Computed values

Q: What does r²SCAN give for TiIrP (space group F-43m, No. 216)?
A: The formation energy per atom is -1.06 eV per atom.

Q: What does r2SCAN0 give for SrF2 (space group Pnma, No. 62)?
A: The average volume per atom is 14.5 Å3/atom.
Experiment gives SrF2 (Fm-3m) a volume of 15.54 Å³/atom (diffraction).

Q: What does PBE give for tetragonal YC2 (space group I4/mmm, No. 139)?
A: The density is 4.48 g cm⁻³, the E_compound − E_competing phases is 63 meV/atom, the atomisation energy per atom is 6.85 eV per atom and the N(E_F) is 0.26 per eV per atom.
In the lab, it shows a density of 4.528 g/cm³ (CaC2 type) and a cohesive energy of 6.81 eV per atom (tetragonal, atomization energy from thermochemical data at 298 K).

Task: estimate the r²SCAN result for SrNi12B6 (space group R-3m, No. 166).
Answer: density 7.39 g cm⁻³, atomisation energy per atom 5.34 eV per atom and N(E_F) 0.47 per eV per atom

Q: What does r²SCAN give for SrLu3Ni2Ge6 (space group P6/mmm, No. 191)?
A: The average volume per atom is 19.7 Å3/atom.

Q: What does r²SCAN give for AgAuIn6Bi2 (space group P4mm, No. 99)?
A: The formation energy per atom is -0.11 eV per atom.

Q: What does r2SCAN+rVV10 give for MnPO4 (space group C2/c)?
A: The theoretical lowest direct bandgap is 1.05 eV.

Task: estimate the r²SCAN result for La5ScSb3 (space group I4/mmm, No. 139).
Answer: maximum local magnetic moment 0.64 μB, spontaneous magnetization 0.09 T, absolute DOS spin polarization at E_F 1 % and E(lowest non-FM order) − E(FM) 1 meV per magnetic atom

Task: estimate the r2SCAN+rVV10 result for Cu2GeTe3 (space group Cc, No. 9).
Answer: density 6.11 g cm⁻³, E_compound − E_competing phases 15 meV/atom and atomisation energy per atom 3.40 eV per atom
Experiment gives Cu2GeTe3 (phase not stated) a density of 5.92 g/cm³.

Q: What does r²SCAN give for KP5 (space group Imm2, No. 44)?
A: The average volume per atom is 29.2 Å3/atom.

Task: estimate the r²SCAN result for LiBa2In (space group Fm-3m, No. 225).
Answer: density 4.13 g cm⁻³ and atomisation energy per atom 2.31 eV per atom

Task: estimate the r²SCAN result for KLaGeS4 (space group P21).
Answer: density 3.31 g cm⁻³, E_compound − E_competing phases -34 meV/atom and atomisation energy per atom 4.43 eV per atom

Task: estimate the r²SCAN result for CoPd3Sn4 (space group Pm, No. 6) (no spin).
Answer: density 9.50 g cm⁻³, atomisation energy per atom 4.08 eV per atom and N(E_F) 0.32 per eV per atom

Q: What does LDA against the same mixture give for Cs3MoO3 (space group R-3, No. 148) (compare: mixture)?
A: The E(compound) − E(competing-phase mixture) in DFT-LDA is -26 meV/atom.

Task: estimate the r2SCAN+rVV10 result for AgVP2Se6 (space group C2, No. 5).
Answer: density 4.90 g cm⁻³, E_compound − E_competing phases -19 meV/atom and atomisation energy per atom 3.52 eV per atom

Q: What does r2SCAN+U give for Cr5V3O16 (space group P1, No. 1)?
A: The maximum local magnetic moment is 2.30 μB, the spontaneous magnetization is 0.65 T, the absolute DOS spin polarization at E_F is 100 % and the E(lowest non-FM order) − E(FM) is 8 meV per magnetic atom.